Q: What does G0W0+BSE give for ScGa2F9 (P-3m1)?
A: The ground-state direct-exciton binding energy is 2.023 eV, the optical gap (lowest bright exciton) is 9.105 eV and the refractive index at 589 nm including excitonic effects is 1.423.

Task: estimate the PBEsol result for C substituting for H in a sheet of LuHCl (1 in 8) (remark: doubtful).
Answer: E_vac − E_F 3.9 eV

Q: What does MACE-MPA-0 (machine-learned potential) give for a neutral Ir-on-Fe antisite (Ir_{Fe}) in Sc2Fe3Ir (R-3m, #166) (24-atom host supercell, chemical potentials taken from the elemental phases)?
A: The E_f is -0.8 eV.

Task: estimate the LDA result for the (001) TiNi2Cu surface (Pmmn, #59) (13.1 Å thick film).
Answer: calculated VBM–CBM gap 0.0 eV

Task: estimate the MACE-MPA-0 (machine-learned potential) result for Pt12AlGa3 (P-42m, #111).
Answer: volume per atom 15 A^3/atom

Task: estimate the r2SCAN result for a neutral Si vacancy (next to 2 Mo, 6 Si, 2 Ta and 2 Ti) in TiMo2TaSi4 (Pmm2) (32-atom cell, from the pure elements).
Answer: E_f 1.8 eV

Task: estimate the PBEsol0 result for Ge at the Sn position (Ge_{Sn}) in Cu2HgSnS4 (I-42m, #121) (on 1 of 4 sublattice sites).
Answer: calculated width of the largest electronic gap close to E_F 1.321 eV and calculated energy of the lowest unoccupied state relative to the highest occupied state 1.321 eV
Experiment gives undoped Cu2HgSnS4 (I-42m) an optical gap of 0.9 eV (at an unstated temperature).

Q: What does optPBE-vdW give for Ni4Au2Sn7 (C2/m, #12)?
A: The density of states within about 0.4 eV of the Fermi energy is 0.392 states/eV per atom.